| Compound | Symmetry | System | measured | Method | Remark | CBM depth below vacuum [eV] |
|---|---|---|---|---|---|---|
| ordered CuIn0.5Al0.5O2 | No. 164 | (10-10)-oriented surface, 5.3 Å thick film | - | DFT (r2SCAN) | - | 4.07 |
| ordered AlP0.6As0.4 | No. 44 | (100)-oriented surface, 5.9 Å thick film | - | HSEsol | - | 5.08 |
| HfPt2S6 | - | two-dimensional (2D) nanosheet | - | PW91 | - | 4.66 |
| ordered In0.5Ga0.5S | No. 160 | two-dimensional (2D) nanosheet, 3 layers thick | - | PBE+D3 | doubtful | 5.08 |
| ScGe2SbSe5 | - | two-dimensional (2D) nanosheet | - | rSCAN | doubtful | 4.08 |
| GaSe | - | neutral v_Se defect in a sheet, supercell of 36 atoms at an in-plane biaxial strain of +2% | - | PBE+D3 | - | 4.70 |
| t-HfO2 | - | (100)-oriented surface, 3.6 Å thick film | HfO2 (phase not stated): electron affinity = 2.5 eV | DFT (PBE) | - | 2.29 |
| monoclinic AlNbO4 | C2/m | (001) surface, 12.3 Å film | - | DFT (PBEsol) | - | 3.59 |
| quartz (SiO2) | No. 152 | (0001)-oriented surface, 5.5 Å thick film | SiO2 (amorphous): electron affinity = 0.9 eV (300 K, approximate) | DFT (PBE) | - | 4.84 |
| Hf3S4Se2 | - | two-dimensional (2D) nanosheet | - | DFT (r2SCAN) | doubtful | 4.98 |
| WTe2 | - | neutral v_Te defect in a sheet, calculated in a cell of 36 atoms | - | DFT (PBEsol) | doubtful | 3.80 |
| InGaS3 | No. 8 | (010)-oriented surface, 3.8 Å thick film | - | HSE06@PBE | - | 3.64 |
| ordered Hf0.5Ti0.5O2 | No. 18 | (010)-oriented surface, 10.1 Å thick film | - | DFT (PBEsol) | - | 3.92 |
| Mg4Sb2O | No. 139 | (001)-oriented surface, 21.6 Å thick film | - | HSEsol | - | 4.36 |
| ordered AlP0.5As0.25Sb0.25 | No. 160 | (11-20)-oriented surface, 8.1 Å thick film | - | hybrid DFT (HSE06) | - | 3.99 |
| BiSbS3 | No. 160 | two-dimensional (2D) nanosheet, 1-layer | - | PBE+D3(BJ) | doubtful | 5.23 |
| ordered AlAs0.75Sb0.25 | No. 160 | (11-20)-oriented surface, 8.3 Å thick film | - | DFT (PBE) | - | 4.17 |
| Ge3C | P3m1 | (11-20) surface, 7.2 Å film | - | DFT (PBEsol) | - | 4.48 |
| M'-type YTaO4 | - | (010)-oriented surface, 16.6 Å thick film | - | DFT (PBEsol) | - | 3.57 |
| TaNbO5 | No. 11 | (010)-oriented surface, 7.7 Å thick film | - | DFT (PBE) | - | 4.04 |
| SnO2 | P3221 | (0001) surface, 12.5 Å film | SnO2 (P42/mnm): electron affinity = 4.3 eV | DFT (PBEsol) | - | 5.76 |
| Si-I | - | (111)-oriented surface, 9.4-Å-thick slab passivated with hydrogen | - | WC | - | 3.77 |
| Li2O | No. 225 | (111)-oriented surface, 5.3 Å thick film | - | DFT (PBEsol) | - | 1.08 |
| In2NP | R3m | (11-20) surface, 5.7 Å film | - | DFT (PBEsol) | - | 4.60 |
| SiGe | C2/c | (010) surface, 11.8 Å film, hydrogen-capped | - | AM05 | - | 3.35 |
| GaPO4 | No. 82 | (100)-oriented surface, 7.4 Å thick film | - | PW91 | - | 5.38 |
| InAlO3 | No. 160 | (11-20)-oriented surface, 11.4 Å thick film | - | DFT (PBEsol) | - | 4.84 |
| 2H-WS2 | No. 194 | two-dimensional (2D) nanosheet, 1-layer | WS2 (R3m): electron affinity = 3.62 eV (film, 1 layer, inverse photoemission with UPS) | r2SCAN+D3(BJ) | - | 3.93 |
| BiVO4 | P4/nbm | (100) surface, 11.2 Å film | - | DFT (PBEsol) | - | 5.37 |
| PbSi2C3 | Imm2 | (100) surface, 9.8 Å film | - | hybrid DFT (HSE06) | - | 4.59 |
| ordered Hf0.25Zr0.5Ti0.25S2 | No. 38 | two-dimensional (2D) nanosheet, 1-layer | - | PBE+D3(BJ) | - | 5.64 |
| ordered GaTe0.5Se0.5 | No. 160 | two-dimensional (2D) nanosheet, 1-layer | - | r2SCAN+D3(BJ) | doubtful | 3.65 |